First-principles data

r²SCAN run on Bi2CaPb (P4/mmm), under uniaxial strain of -0.5% in the [100] direction finished: near-Fermi-level density of states (DOS, window half-width ≈ 0.2 eV) = 0.524 states/eV per atom, Fermi-surface average of vF = 7.344 10⁵ m/s, elastic strain energy = 0.080 meV per atom, σ_uniaxial (tensile > 0) = -0.095 GPa
SevenNet-0 (machine-learned potential) run on Co8TaTi2W (R3m), (0001) plane strained biaxially by +1% finished: average volume per atom = 12.5 Å³/atom
GGA-PBE run on Ba3CdTa2O9 (P-3m1) finished: unit-cell parameter a = 5.941 Å, c = 7.345 Å, crystal density = 7.621 g/cm^3, nearest-neighbor distance averaged over all atoms = 2.198 Å [lab value: a = 5.88, c = 7.21 Å (powder XRD)]
GGA-PBE run on rhombohedral AlBiO3 (remark: without LO-TO splitting) finished: maximum zone-center phonon frequency (no LO-TO splitting) = 696 1/cm
GGA-PBEsol run on AlCdInO4 (R3m), under uniaxial strain of -1.5% in the [0001] direction finished: lowest Γ-point phonon frequency excluding acoustic modes (imaginary reported as negative) = 68.47 1/cm
PBE+U run on F7Li4Ni (Pmn21) finished: ΔHf = -2.77 eV atom⁻¹
GFN1-xTB (tight binding) run on NbS8W3 (P-6m2), under uniaxial strain of -1% in the [0001] direction finished: average volume per atom = 16.8 Å³/atom
DFT-LDA run on Ca2AlTaO6 (P4/mmm) (remark: doubtful) finished: effective mass of electrons = 0.38 m_e
DFT-LDA run on NdZnSbO (P4/nmm), -0.75% biaxial strain in the (001) plane finished: perpendicular strain ε⊥ along the (001) normal = 0.846 %
MACE-MPA-0+D3(BJ) (machine-learned potential) run on Hg4CdTe5 (Imm2) finished: ΔHf = -0.15 eV atom⁻¹
DFT-LDA run on GeBi2Se4, sheet (remark: doubtful) finished: E_vac − EF = 5.78 eV
GW (G0W0 from PBE) run on BaMg2Sb2 (P-3m1) finished: computed smallest valence-to-conduction band gap at the same k-point = 2.102 eV
vdW-DF-cx run on Bi, sheet (remark: doubtful: the k-points may have missed a band edge, or a crossing of bands) finished: electron affinity χ = 3.38 eV
DFT-LDA run on L11 PtPd (R-3m) finished: near-Fermi-level density of states (DOS, window half-width ≈ 0.2 eV) = 1.961 states/eV per atom, Fermi-surface average of vF = 3.304 10⁵ m/s
GGA-PBEsol run on CdZnO2 (P3m1), +2% uniaxial strain along [0001] finished: mean ε_trans = -0.820 %
PET-MAD-S 1.6 (machine-learned potential) run on SrLa (R-3m) finished: average volume per atom = 42.5 Å³/atom
GGA-PBEsol run on corundum-type O3Rh2, (10-10) plane strained biaxially by +0.5% (remark: doubtful) finished: effective mass of electrons = 2.78 m_e
SCAN run on CMgO3 (Pnma) finished: effective mass of electrons = 1.84 m_e
r²SCAN run on AgBaGeLiSe4 (I-4), under uniaxial strain of +1% in the [001] direction finished: average volume per atom = 26.5 Å³/atom
PET-OMat-S (machine-learned potential) run on Pb3SSeTe (P3m1) finished: GH = 21.36 GPa, E_Hill = 54.90 GPa, elastic constant C11 = 70.45 GPa, elastic constant C12 = 24.92 GPa, elastic constant C13 = 33.85 GPa, elastic constant C33 = 57.11 GPa
DFT-LDA run on Li2NbO6Os (R3) finished: computed bandgap energy = 0.00 eV
MACE-MPA-0 (machine-learned potential) run on HfZrGe2S8 (P2) finished: lowest Γ-point phonon frequency excluding acoustic modes (imaginary reported as negative) = 37.74 1/cm
RPBE run on B2 CoGa (Pm-3m), under uniaxial strain of -3.6% in the [110] direction finished: average volume per atom = 12.3 Å³/atom [lab value: unstrained CoGa (Pm-3m): volume 11.98 Å³/atom (diffraction)]
AM05 run on CoIrRu (P3m1), [11-20] axis strained by +2%, remaining dimensions unchanged finished: net magnetization = 0.00 μ_B/atom
WC run on CoHfMn (Imma) (remark: not the ground state) finished: near-Fermi-level density of states (DOS, window half-width ≈ 0.2 eV) = 1.098 states/eV per atom, spin polarisation in the vicinity of the Fermi level = -3.80 %, largest single-site spin moment (m_max) = 0.996 μ_B
MACE-MPA-0 (machine-learned potential) run on WMoNi6 (P-6m2) finished: average volume per atom = 12.0 Å³/atom
r²SCAN run on Ta3W2 (Fmmm), under uniaxial strain of -3% in the [100] direction finished: average volume per atom = 16.9 Å³/atom
PET-MAD-S 1.6+D3(BJ) (machine-learned potential) run on wurtzite HgTe, (11-20) plane strained biaxially by +1.5% (remark: without LO-TO splitting) finished: maximum zone-center phonon frequency (no LO-TO splitting) = 139 1/cm [lab value: HgTe (zinc blende, F-43m): highest zone-centre phonon 116 cm⁻¹ (film, 1.5 K, resonant Raman scattering)]
DFT-LDA run on Co6HfSi6Zr2 (C2/m), under uniaxial strain of +0.75% in the [100] direction finished: average volume per atom = 12.9 Å³/atom
DFT-LDA run on Cd2OTe (P3m1), at 4 GPa finished: near-Fermi-level density of states (DOS, window half-width ≈ 0.2 eV) = 0.257 states/eV per atom
DFT-LDA run on Cu2S (Pn-3m), (001) plane strained biaxially by +3% finished: elastic strain energy = 0.539 meV per atom, average in-plane stress (tensile positive) = 0.262 GPa
PET-MAD-S 1.6 (machine-learned potential) run on Ta5AlC6 (Pmmm) finished: lowest Γ-point phonon frequency excluding acoustic modes (imaginary reported as negative) = 88.28 1/cm